Calculations on tetragonal YTi₂InC (P4/mmm, tetragonal) with WC yield a near-Fermi-level density of states (DOS, window half-width ≈ 0.2 eV) of 0.829 states/eV per atom.
With PBEsol+SOC, we obtain for cubic CrIr₃ (Pm3̄m, cubic) a near-Fermi-level density of states (DOS, window half-width ≈ 0.4 eV) of 0.801 states/eV per atom, a max. atomic spin moment m_s of 1.666 Bohr magnetons and a largest orbital moment magnitude on any atom of 0.051 Bohr magnetons.
With HISS, we obtain for Mg3CdGe8 (R-3m) a calculated band-gap energy of 0.00 eV.
Calculations on α-CdSO₄ (under 4 GPa pressure) with SCAN+rVV10 yield an average volume per atom of 11.4 Å3/atom. When CdSO4 (Pmn21) at ambient pressure is measured, the volume is 12.12 Å³/atom (diffraction).